DFT results

In the lab, NiAl (Pm-3m) shows a volume of 11.96 Å³/atom (diffraction). With GGA-PBE, we obtain for B2 NiAl (Pm-3m) a V/N of 12 Å³/atom.
When unstrained YAlO3 (P63/mmc) is measured, the volume is 12.34 Å³/atom (diffraction). Calculations on YAlO3 (R32) (-1% biaxial strain in the (0001) plane) with r2SCAN meta-GGA yield a V/N of 11 Å³/atom.
With PET-OMat-S (machine-learned potential), we obtain for ordered Sn0.25Si0.75O2 (Cmmm) (uniaxial strain ∥ [001]: -2.4%) a V/N of 9 Å³/atom.
Calculations on ScGa3Al2N6 (P3m1) (at a pressure of 8 GPa) with GGA-PBE yield a V/N of 11 Å³/atom.
Calculations on Li6CS (P-6m2) (under biaxial strain of +1.5% in the (0001) plane) with GGA-PBEsol (remark: doubtful) yield a V/N of 13 Å³/atom.
Calculations on Ga4SbAs2P (P-42m) (under biaxial strain of +1% in the (001) plane) with PET-OMAD-S (machine-learned potential) yield a V/N of 24 Å³/atom.
Calculations on Al2PBi (P3m1) (under biaxial strain of +1.6% in the (11-20) plane) with SevenNet-0 (machine-learned potential) yield a V/N of 26 Å³/atom.
With PBE+D3(BJ), we obtain for Td-TaIrTe4 (under biaxial strain of -2% in the (001) plane) a V/N of 25 Å³/atom.
Calculations on NbPb2 (P6_222) with PET-MAD-S 1.6 (machine-learned potential) yield a V/N of 23 Å³/atom.
With PET-OMat-S (machine-learned potential), we obtain for WRu2Al (Fm-3m) a V/N of 14 Å³/atom.
With GGA-PBEsol, we obtain for inverse perovskite Ti3AlN a V/N of 14 Å³/atom.
With GGA-PBEsol, we obtain for Pb2ZrTiO6 (P4mm) (uniaxial strain ∥ [110]: -2%) a V/N of 13 Å³/atom.
Calculations on ordered SnS1.25Se0.75 (Cm) with PET-OMAD-S (machine-learned potential) yield a V/N of 24 Å³/atom.
Calculations on In3Ga2N5 (Cm) with GFN1-xTB (tight binding) yield a V/N of 15 Å³/atom.
With PBE+D3(BJ), we obtain for ordered AlP0.5As0.5 (P-4m2) a V/N of 21 Å³/atom.
Calculations on YScIn2N4 (Cm) with SevenNet-0 (machine-learned potential) yield a V/N of 13 Å³/atom.
With GGA-PBEsol, we obtain for Mn4Te3Se (R-3m) (+1.5% uniaxial strain along [0001]) a V/N of 22 Å³/atom.
Calculations on BaSrNiAsO6 (F-43m) with MACE-MPA-0 (machine-learned potential) yield a V/N of 13 Å³/atom.
Measurements on LaAs (Fm-3m) at ambient pressure find a volume of 28.72 Å³/atom (diffraction). Calculations on LaAs (P63/mmc) (at 1 GPa) with MACE-MPA-0 (machine-learned potential) yield a V/N of 30 Å³/atom.
With SCAN, we obtain for SrPbHf2O6 (P4/mmm) a V/N of 14 Å³/atom.
With GGA-PBEsol, we obtain for delafossite PtCoO2 a V/N of 10 Å³/atom.
With GFN1-xTB (tight binding), we obtain for WSSe (P3m1) a V/N of 18 Å³/atom.
Calculations on Ti3NiSi4 (Pm) (+1.5% uniaxial strain along [001]) with GGA-PBE yield a V/N of 14 Å³/atom.
With PBE+D3(BJ), we obtain for ordered AlSe0.5S0.5 (P3m1) (P3m1 ordered phase, 33% dissimilar pairs) a V/N of 23 Å³/atom.
Calculations on In2AlN3 (P-3m1) (at a pressure of 4 GPa) with MACE-MPA-0 (machine-learned potential) yield a V/N of 11 Å³/atom.
With GGA-PBEsol, we obtain for Zn2In2O5 (P6_3/mmc) (under biaxial strain of +3% in the (0001) plane) a V/N of 13 Å³/atom.
Calculations on Ga3AsSb2 (Imm2) (-0.5% uniaxial strain along [010]) with BLYP yield a V/N of 30 Å³/atom.
In the lab, TaC (Fm-3m) shows a volume of 11.04 Å³/atom (diffraction). Calculations on rock-salt TaC (Fm-3m) with r2SCAN meta-GGA yield a V/N of 11 Å³/atom.
Calculations on Sc2GaAlO6 (Cm) (under biaxial strain of +3.6% in the (100) plane) with GGA-PBEsol yield a V/N of 11 Å³/atom.
With PET-MAD-S 1.6+D3(BJ) (machine-learned potential), we obtain for ordered Ge1.5Si1.5N4 (P-6) (under biaxial strain of -1.5% in the (0001) plane) a V/N of 11 Å³/atom.
Calculations on In2Ga2AlAs5 (R3m) (uniaxial strain ∥ [1-100]: -2%) with GGA-PBE yield a V/N of 26 Å³/atom.
When NbN (Fm-3m) is measured, the volume is 10.52 Å³/atom (diffraction). Calculations on δ-NbN with r2SCAN meta-GGA yield a V/N of 11 Å³/atom.